Calculated properties

orthorhombic ordered W0.6Mo0.4Si2 (Fmmm) by PBEsol => volume per atom 13 A^3/atom
NiO (Fm-3m) by rigid-ion Morse (force field) (remark: not the ground state) => volume per atom 9 A^3/atom [experiment: volume 9.12 Å³/atom (diffraction)]
orthorhombic In4AlGaP4As2 (C222) by GFN1-xTB (tight binding) => volume per atom 25 A^3/atom
K2PdH4 (I4/mmm) by r²SCAN => volume per atom 18 A^3/atom
rhombohedral SrAg4Sb2 (R-3m) by r²SCAN => volume per atom 24 A^3/atom [experiment: volume 23.19 Å³/atom (295 K, diffraction)]
tetragonal Fe3Co2Al (P4/mmm) by MACE-MPA-0 (machine-learned potential) => volume per atom 12 A^3/atom
orthorhombic RuMo3Si8 (Cmmm) by PET-OMAD-S (machine-learned potential) => volume per atom 15 A^3/atom
monoclinic ordered Ta0.5Nb0.5S2 (P2/m) by rVV10 => volume per atom 20 A^3/atom
In6Te5S (Cm) by SevenNet-l3i5+D3(BJ) (machine-learned potential) => volume per atom 30 A^3/atom
zinc-blende InAs (F-43m) by PBE+D3(BJ) => volume per atom 28 A^3/atom [experiment: volume 27.79 Å³/atom (diffraction)]
rhombohedral AuAg (R-3m) by PBE => volume per atom 18 A^3/atom
hexagonal In2Bi (P6_3/mmc) by PBE (remark: doubtful: the k-mesh, or the interpolation on it, may be too coarse) => volume per atom 30 A^3/atom
Fe2PtPd (Pmmm) by SevenNet-0 (machine-learned potential) => volume per atom 14 A^3/atom
In3Al3P2Sb4 (Cm) by PBE => volume per atom 30 A^3/atom
triclinic ordered ZrSn0.5Si0.5O4 (P-1) by rigid-ion Morse (force field) => volume per atom 11 A^3/atom
monoclinic ordered Zn0.875Cd0.125S0.5Se0.375Te0.125 (Pm) by PBE => volume per atom 23 A^3/atom